{"formula": "BaSrHf2O6", "sg": "P4/mmm", "xc": "r2SCAN", "volume [Å^3/atom]": 14}
{"formula": "Y5Ni10Cu2 intermetallic", "sg": "Imm2, #44", "case": "non-spin-polarized", "xc": "r2SCAN", "volume [Å^3/atom]": 16}
{"formula": "strontium tin ruthenium oxide Sr4Sn2RuO10", "sg": "P21/c, #14", "xc": "r2SCAN", "volume [Å^3/atom]": 14}
{"formula": "ScAu2Zn", "sg": "Fm-3m", "xc": "r2SCAN", "volume [Å^3/atom]": 17}
{"formula": "chalcopyrite ZnGeP2", "sg": "I-42d, #122", "xc": "r2SCAN", "volume [Å^3/atom]": 20, "lab value": "volume 20.05 Å³/atom (diffraction)"}
{"formula": "LaIrIn", "sg": "P-62m", "xc": "r2SCAN", "volume [Å^3/atom]": 23}
{"formula": "Sc2Ni3Ga", "sg": "P63/mmc", "xc": "PBEsol", "volume [Å^3/atom]": 14}
{"formula": "calcium bismuth aluminum oxide Ca3Bi2Al2O3", "sg": "R32, #155", "xc": "r2SCAN", "volume [Å^3/atom]": 22}
{"formula": "zinc platinum telluride Zn15PtTe16", "sg": "I-42m, #121", "xc": "r2SCAN+rVV10", "volume [Å^3/atom]": 28}
{"formula": "beta-MgMoO4", "xc": "r2SCAN", "volume [Å^3/atom]": 13, "lab value": "volume 13.23 Å³/atom (293 K, diffraction)"}
{"formula": "sodium zinc tin arsenide Na2Zn7Sn2As8", "sg": "Pmmn, #59", "xc": "r2SCAN+rVV10", "volume [Å^3/atom]": 22}
{"formula": "HfGa", "sg": "Cmcm", "xc": "r2SCAN", "volume [Å^3/atom]": 18, "lab value": "HfGa (Pbcm): volume 18.35 Å³/atom (diffraction)"}